DFT results

InYAl (P63/mmc)
functional: WC
theoretical band gap: 0.00 eV

K$_{2}$ScTlI$_{6}$ (R3, no. 146)
functional: LDA
volume: 40.2 Å³/atom

VNb$_{6}$In (Pm$\bar{3}$, no. 200)
functional: SOGGA11
lowest ω$_{opt}$(Γ) (< 0 if imaginary): 92.35 cm-1

InAlPAs (Pmm2), +1.5% uniaxial strain along [001]
functional: PBEsol
strain energy: 1.023 meV per atom
axial stress under uniaxial loading (tensile positive): 0.928 GPa

WSSe (P-3m1), -0.8% biaxial strain in the (0001) plane
functional: PBEsol on HSE06 bands with spin–orbit coupling
remark: doubtful
hole mobility μ$_{h}$ normal to the plane of strain at room temperature: 164.2 cm²/Vs

GeSe$_{2}$O$_{6}$ (P2$_{1}$/c, no. 14), -0.5% biaxial strain in the (100) plane
functional: HSE06
theoretical lowest direct band-gap energy E$_{dir}$: 5.875 eV
observed: unstrained GeSe2O6 (P21/c): band gap 5.27 eV (powder, optical diffuse reflectance)

YTaSb (P4/nmm), on the lattice of YHfSb
functional: HSE06
theoretical band gap: 0.00 eV

Co$_{2}$B (C2/m, no. 12)
functional: AM05
density of states within about 0.2 eV of the Fermi energy: 1.159 states/eV per atom
spin polarization around the Fermi energy: -58.38 %
largest on-site spin moment: 1.071 Bohr magnetons
observed: Co2B (I4/mcm): ordered moment 0.764 μB (for Co, saturation magnetization)

InAl$_{2}$PAs$_{2}$ (I$\bar{4}$m2, no. 119)
functional: PBEsol
lowest ω$_{opt}$(Γ) (< 0 if imaginary): 62.61 cm-1

CaHOF (R3m, no. 160), +0.8% biaxial strain in the (0001) plane
functional: r2SCAN+D4
remark: without LO-TO splitting
ω$_{max}$(Γ): 3657 cm-1

La$_{3}$Tl$_{3}$Se$_{2}$STe$_{3}$ (Cm, no. 8)
functional: PBEsol
volume: 32.9 Å³/atom

MgHg$_{3}$Te$_{4}$ (I$\bar{4}$2m, no. 121)
functional: PET-OMAD-S (machine-learned potential)
remark: without LO-TO splitting
ω$_{max}$(Γ): 235 cm-1

PdNiAuSn (I$\bar{4}$m2, no. 119)
functional: PBEsol
density of states within about 0.2 eV of the Fermi energy: 0.570 states/eV per atom
⟨v$_{F}$⟩: 6.004 10⁵ m/s
Voigt–Reuss–Hill shear modulus: 22.13 GPa
VRH Young's modulus: 63.62 GPa
second-order elastic constant C$_{11}$: 202.4 GPa
second-order elastic constant C$_{12}$: 136.6 GPa

SrNiZnAl$_{2}$ (I4mm, no. 107), on the lattice of SrPtZnAl2
functional: HSE06
density of states within about 0.2 eV of the Fermi energy: 0.479 states/eV per atom

BaHfSiO₅ (#15)
functional: r2SCAN+D3(BJ)-ATM
remark: doubtful: it includes the strain energy of another functional's geometry
ΔH$_{f}$: -3.44 eV per atom

FeNi$_{2}$Te$_{4}$ (C2/m, no. 12)
functional: HSE06
lowest ω$_{opt}$(Γ) (< 0 if imaginary): 42.64 cm-1

LaPtGe$_{2}$Si (I4mm, no. 107)
functional: PBEsol
theoretical band gap: 0.00 eV

La$_{2}$Sc$_{3}$P$_{4}$As (Imm2, no. 44), +2.4% biaxial strain in the (010) plane
functional: MN15-L
theoretical band gap: 0.00 eV

MoAl2 (Cmcm)
functional: PBEsol
remark: doubtful
EPC constant λ: 0.165
mean free path of electrons at room temperature: 9.702 nm

L12 CrPt$_{3}$
functional: SCAN+rVV10
total magnetic moment per atom: 0.76 μ_B/atom
observed: saturation moment per atom 0.63 μB (spontaneous magnetization)

CsAgSeF6 (P312), on the lattice of CsKSeF6
functional: r2SCAN0
theoretical band gap: 6.34 eV

OsHBr$_{6}$ (C2/m, no. 12), at 2 GPa
functional: mBEEF
theoretical band gap: 0.45 eV

MgZrNi2 (Immm)
functional: mBEEF
volume: 14.8 Å³/atom

Ca2LaS3 (P-3m1)
functional: BLYP
theoretical band gap: 0.00 eV

BaSr$_{3}$S$_{4}$ (P4/mmm, no. 123)
functional: LDA
ΔH$_{f}$: -2.27 eV per atom

Ag8Al (I4/mmm), +3% biaxial strain in the (110) plane, other dimensions held
functional: EAM (force field)
remark: without LO-TO splitting
ω$_{max}$(Γ): 181 cm-1

HfNb$_{3}$CN$_{3}$ (P3m1, no. 156)
functional: PBEsol
lowest ω$_{opt}$(Γ) (< 0 if imaginary): 96.32 cm-1
300 K lattice-scattering resistivity in the basal plane: 42.12 uOhm cm
phonon contribution to the c-axis resistivity at room temperature: 31.84 uOhm cm
EPC constant λ: 0.590
mean free path of electrons at room temperature: 4.053 nm

CrB-type VB (Cmcm), +1.2% biaxial strain in the (100) plane
functional: r2SCAN
lattice parameter a: 3.012 angstrom
b lattice parameter: 8.101 angstrom
length of lattice vector c: 2.993 angstrom
mass density: 5.617 g/cm3
mean nearest-neighbour distance: 2.018 angstrom
distance from boron to the closest atom in its first coordination shell: 1.803 angstrom
observed: VB (Cmcm): a = 3.059, b = 8.046, c = 2.971 Å (polycrystal, X-ray diffraction, on the paper's own axes); unstrained VB (Cmcm): density 5.6 g/cm³ (specific gravity)

SrNa$_{6}$F$_{8}$ (R$\bar{3}$, no. 148)
functional: PBEsol
remark: without LO-TO splitting
ω$_{max}$(Γ): 344 cm-1

Mg$_{3}$Zn$_{3}$Te$_{5}$Se (Cm, no. 8)
functional: r2SCAN+rVV10
remark: without LO-TO splitting
ω$_{max}$(Γ): 283 cm-1

YHf$_{2}$B$_{6}$ (P6/mmm, no. 191)
functional: PET-OMAD-S (machine-learned potential)
second-order elastic constant C$_{44}$: 197.0 GPa
Hill-averaged Poisson ratio: 0.145
polycrystalline longitudinal sound velocity: 7.142 km/s
v$_{t}$ (polycrystal): 4.602 km/s
Debye characteristic temperature from elastic data: 689.8 K

BaCdAu$_{2}$Ga (I$\bar{4}$m2, no. 119)
functional: PET-OMat-S (machine-learned potential)
ΔH$_{f}$: -0.52 eV per atom